Computed values

WPd7Pt (space group Imm2) / mBEEF (remark: doubtful: it includes the strain energy of another functional's geometry) / mixing enthalpy with respect to I4/mmm WPt8 and I4/mmm WPd8: -6.864 meV/atom
PdAu4In, film, in (100) orientation,, ≈9-Å-thick layer with the outermost Au substituted by Ni, indices in the ordered crystal's lattice basis / MGGAC / theoretical band gap: 0.00 eV
Ti4CuGa5 (space group P4/m) / DFT-HSE06 / theoretical band gap: 0.00 eV
Y6MoO12 (space group R-3), P substituting for O (next to 4 Y), 1 in 36 / DFT-r2SCAN (remark: doubtful) / maximum site-projected spin moment: 0.582 μ_B
Sb2SSe2 (space group R3m), two-dimensional structure, 2-layer / HSE03 / theoretical band gap: 0.59 eV [lab value: Sb2SSe2 (alloy, Pnma): band gap 1.25 eV (nanostructure, optical absorption)]
Heusler ScAg2In, neutral In-on-Ag antisite defect, supercell of 64 atoms / r²SCAN+SOC (remark: doubtful) / electronic density of states near the Fermi level (within about 0.4 eV): 0.386 states/eV per atom
(11-20) K2PbSnAs2 surface (space group P3m1), film thickness 4.2 Å / DFT-r2SCAN / theoretical band gap: 1.05 eV
chalcopyrite AgAlS2 / GW (G0W0@r²SCAN) / theoretical band gap: 3.24 eV [lab value: band gap 3.13 eV (single crystal, room-temperature gap)]